First-principles data

We ran DFT (r2SCAN) on GaRu₆Zr₅ [Immm, No. 71] and found that its unscreened Drude plasma energy is 3.65 eV, its lowest principal unscreened plasma frequency is 3.41 eV, its lowest volume plasmon energy E_p is 13.31 eV, its solar absorptance of an opaque sample is 47 %, its visible light transmittance of a 10 nm film is 20 % and its spectral extent of optical hyperbolicity is 0.00 eV. We ran DFT (r2SCAN) on CuS [P6₃mc, No. 186] and found that its unscreened Drude plasma energy is 5.06 eV, its lowest volume plasmon energy E_p is 2.46 eV, its optical transparency window width ΔE above the plasmon is 0.05 eV, its quasi-static Q_LSPR (−ε_1/ε_2) at 633 nm is 4.8, its solar absorptance of an opaque sample is 31 % and its visible light transmittance of a 10 nm film is 88 %. As measured, CuS (P63/mmc) has a plasma energy of 4.02 eV (nanostructure, Drude fit). We ran DFT (r2SCAN) on SrPd6Ag6 [Immm] and found that its unscreened Drude plasma energy is 4.63 eV, its lowest principal unscreened plasma frequency is 4.27 eV, its lowest volume plasmon energy E_p is 7.42 eV, its quasi-static Q_LSPR (−ε_1/ε_2) at 633 nm is 0.45, its solar absorptance of an opaque sample is 36 % and its visible light transmittance of a 10 nm film is 34 %. When CrV₁₁B₈ [P2/m, No. 10] is calculated with DFT (r2SCAN), the unscreened Drude plasma energy is 3.51 eV, the lowest principal unscreened plasma frequency is 2.95 eV, the lowest volume plasmon energy E_p is 12.70 eV, the solar absorptance of an opaque sample is 42 %, the visible light transmittance of a 10 nm film is 20 % and the spectral extent of optical hyperbolicity is 0.00 eV. When EuZn2Ge2 [I4/mmm] is calculated with DFT (r2SCAN), the unscreened Drude plasma energy is 3.66 eV, the lowest principal unscreened plasma frequency is 3.56 eV, the lowest volume plasmon energy E_p is 14.37 eV, the solar absorptance of an opaque sample is 47 %, the visible light transmittance of a 10 nm film is 21 % and the spectral extent of optical hyperbolicity is 0.00 eV. We ran DFT (r2SCAN) on MoRh3Ga2 [P4/mmm] and found that its unscreened Drude plasma energy is 4.70 eV, its lowest principal unscreened plasma frequency is 4.43 eV, its lowest volume plasmon energy E_p is 14.01 eV, its quasi-static Q_LSPR (−ε_1/ε_2) at 633 nm is 0.05, its solar absorptance of an opaque sample is 40 % and its visible light transmittance of a 10 nm film is 18 %. We ran r²SCAN+rVV10 on Ba4GaSb4 [P42/nmc] and found that its unscreened Drude plasma energy is 1.80 eV, its lowest volume plasmon energy E_p is 9.95 eV, its solar absorptance of an opaque sample is 70 %, its visible light transmittance of a 10 nm film is 49 %, its spectral extent of optical hyperbolicity is 0.00 eV and its average interband dielectric loss factor ε″ over the 800–2500 nm band is 4.6. We ran r²SCAN+rVV10 on Ir₃La₈PTe₄ [R-3m, No. 166] and found that its unscreened Drude plasma energy is 2.31 eV, its lowest principal unscreened plasma frequency is 2.10 eV, its lowest volume plasmon energy E_p is 11.25 eV, its solar absorptance of an opaque sample is 63 %, its visible light transmittance of a 10 nm film is 37 % and its spectral extent of optical hyperbolicity is 0.00 eV.